1. Mn2PtGe (P4/mmm): SevenNet-0 (machine-learned potential) (remark: without LO-TO splitting) highest zone-center phonon frequency 192 cm-1
2. Ba$_2$PtCu (Amm2, #38): DFT (LDA) density of states within about 0.2 eV of the Fermi level 0.657 states/eV per atom, mean Fermi velocity 4.312 10⁵ m/s
3. PbGeSiN$_4$ (Imma, #74): PET-OMat-S (machine-learned potential) formation energy 0.29 eV/atom
4. GeS2 (P63mc), on the lattice of TiS2: HSE06+D3(BJ) theoretical smallest direct gap 1.666 eV
5. RbMg$_4$P$_2$As (P4/mmm, #123), under uniaxial strain of +3.6% in the [100] direction: DFT (LDA) energy relative to the unstrained cell 8.072 meV/atom, uniaxial stress, positive in tension 3.037 GPa
6. Cd$_5$Hg$_2$S$_6$Se (Imm2, #44), under uniaxial strain of -1% in the [100] direction: DFT-PBEsol energy relative to the unstrained cell 0.383 meV/atom, uniaxial stress, positive in tension -0.483 GPa
7. TeO3 (Pnna): DFT-PBEsol volume 13.2 Å³/atom; vs measured: TeO3 (R-3c): volume = 11.27 Å³/atom (diffraction)
8. K$_3$CdH$_5$ (I4/mcm, #140): DFT-PBEsol mean electron effective mass 0.57 m_e
9. SrPtGa (P-6m2, #187): PET-OMAD-S (machine-learned potential) elastic constant C44 22.09 GPa, Poisson's ratio (Hill average) 0.360, longitudinal speed of sound in a polycrystal 3.330 km/s, transverse speed of sound in a polycrystal 1.558 km/s, elastic Debye temperature 182.0 K
10. TiNbPd$_4$ (Pmmm, #47): r2SCAN+SOC density of states within about 0.2 eV of the Fermi level 0.681 states/eV per atom
11. Li6AsO5I (F-43m): WC volume 12.2 Å³/atom
12. AgLiTe (Pnma, #62): DFT-PBEsol lowest optical phonon at the zone centre (negative if imaginary) -49.47 cm⁻¹
13. CuSn$_2$As$_3$ (Cc, #9): DFT-PBEsol lowest optical phonon at the zone centre (negative if imaginary) 42.82 cm⁻¹
14. RhIn$_2$ (I4/mcm, #140): PET-MAD-S 1.6 (machine-learned potential) (remark: doubtful) volume 21.1 Å³/atom
15. SnMg$_3$SeTe$_3$ (Pmm2, #25): AM05 mean electron effective mass 0.48 m_e
16. BaCaLa$_2$Ir (P4/mmm, #123): DFT-r2SCAN lattice constant a 5.671 Å, lattice constant c 5.999 Å, density 5.572 g/cm³, mean distance to the nearest neighbour 3.103 Å